Calculated properties

compound, space group, system, theory, remark, result, lab value
YLaLi2Te4, P2/m, "neutral Li-on-Y antisite (Li(Y)), calculated in a cell of 32 atoms", PBEsol, doubtful, net μ_spin per cell 0.399 μ_B; largest on-site spin moment 0.056 μ_B, -
ZnMg2Si, -, "thin film exposing the (010) face, thickness ≈ 8 Å, indices referred to the ordered cell, Cd substituted for the outermost Mg", BEEF-vdW, -, calculated bandgap 0.00 eV, -
(100)-oriented W4Ti surface, I4/m, film thickness 10.6 Å, r2SCAN+SOC, -, average DOS within approximately ±0.2 eV of the Fermi level 0.707 states/eV per atom, -
akimotoite (magnesium metasilicate), R-3, "substitutional Cr on the Mg site (Cr(Mg)), sublattice concentration 1/8", HSE06, doubtful: it includes the strain energy of another functional's geometry, ΔE_sub 2.70 eV, -
AgAuPdSc, I-4m2, "neutral Pd vacancy defect (v(Pd)), calculated in a cell of 32 atoms", r2SCAN, -, average DOS within approximately ±0.4 eV of the Fermi level 0.431 states/eV per atom, -
bixbyite scandium sesquioxide, -, "substitutional Y on the Sc site (Y(Sc)) (site 2 of 2), sublattice concentration 1/16", HSE06, -, calculated widest DOS gap near the Fermi level E_F 5.748 eV; calculated ε(lowest unoccupied) − ε(highest occupied) 5.748 eV, "undoped Sc2O3 (cubic, Ia-3): band gap = 6.0 eV"
Bi4Sb2S2Te7, P1, "atomically thin sheet, 2 monolayers", HSE06+D3(BJ), -, calculated bandgap 0.81 eV, -
(100)-oriented ordered Mg0.5Hg0.5Te surface, Pmn2_1, film thickness 4.6 Å, WC, -, ionization potential 5.43 eV, -
Zr2Fe3Si, P63/mmc, "Hf substituting for Zr, 8.33% Hf", r2SCAN, -, average DOS within approximately ±0.4 eV of the Fermi level 0.437 states/eV per atom; DOS spin polarization near E_F 7.48 %; net μ_spin per cell 25.13 μ_B; largest on-site spin moment 2.019 μ_B, -
monoclinic lanthanum(III) phosphate, -, -, LMBJ, -, calculated widest DOS gap near the Fermi level E_F 4.650 eV; calculated ε(lowest unoccupied) − ε(highest occupied) 4.650 eV, optical gap = 8.0 eV (host exciton creation energy near 10 K)
(100)-oriented iridium(IV) fluoride surface, Fdd2, film thickness 14.0 Å, HISS, doubtful: it includes the strain energy of another functional's geometry, surface formation energy 0.88 J m⁻², -
delafossite copper aluminum dioxide, R-3m, "substitutional W on the Cu site (W(Cu)), sublattice concentration 1/16", HSE06, -, calculated ε(lowest unoccupied) − ε(highest occupied) 1.417 eV; net μ_spin per cell 5 μ_B; largest on-site spin moment 3.013 μ_B, -